Simulation summary

PbGeO₄ (space group Pbcn) / r2SCAN / density 8.27 g/cm³ / energy above competing phases -12 meV/atom / cohesive energy 4.42 eV/atom
CuV2O5 (space group P-1) / r2SCANh / computed band gap 1.2 eV
byströmite (magnesium antimonate) / HSE06 / computed band gap 3.3 eV [lab value: optical gap = 4.3 eV (powder, optical)]
germanium(II) sulfide (space group P-3c1) / optB86b-vdW / density 3.89 g/cm³ / energy above competing phases 40 meV/atom [lab value: GeS (amorphous): density = 3.31 g/cm³ (freshly precipitated powder)]
Li₁₅GdCO₇ (space group Cm) / r2SCAN / energy of formation -1.6 eV per atom
Ge5SeS4 (space group Cm) / r2SCAN / volume 27 Å³ per atom
Li₃W₂N₅ (space group Cmc2₁), hydrogen in an interstitial position (Hᵢ) / the study of a defect in HSE06 (with r2SCAN+rVV10's lattice and size correction) / interstitial hydrogen's donor level below the conduction-band bottom, by HSE06 0.16 eV / defect's deepest level by HSE06, from the nearer band edge 0.16 eV / formation energy of interstitial H⁺ at the valence-band top, from H2 gas, by HSE06 -1.61 eV
CuFeO₃ (space group Pnma) / r2SCAN+U / volume 10 Å³ per atom
strontium hafnium oxide (space group Pnma), oxygen vacancy defect (Vac_O) / the study of a defect in DD-RSH-CAM (with r2SCAN's lattice and size correction) / anion vacancy's donor level below the conduction-band bottom, by DD-RSH-CAM 1.89 eV / defect's deepest level by DD-RSH-CAM, from the nearer band edge 2.83 eV
Sc₅Ir₂O₁₂ (space group C2/m) / r2SCAN (remark: the magnetic order is undecided) / net moment 0.2 μB per atom
Ge₅Si₆₇As₆ (space group Cm), silicon-site phosphorus (P_Si) / derived from HSE06, and from a hydrogen-like model (on r2SCAN's band mass), and from the study of a defect (r2SCAN, against HSE06's band edges) / formation energy of the ionised donor at the conduction-band bottom -0.46 eV
Hf₂ZrTa₂Fe₂Os₅Ir₃Al₅ (space group C2) / r2SCAN / computed band gap 0.7 eV